Simulation summary

As measured, unstrained CuGaO2 (rhombohedral delafossite, R-3m) has a highest zone-centre phonon of 729 cm⁻¹ (Raman spectroscopy). PET-OMAD-S (machine-learned potential) predicts that 2H-CuGaO2 (space group P63/mmc) (-0.5% biaxial strain in the (0001) plane) (remark: without LO-TO splitting) has a top zone-centre optical mode of 746 1/cm.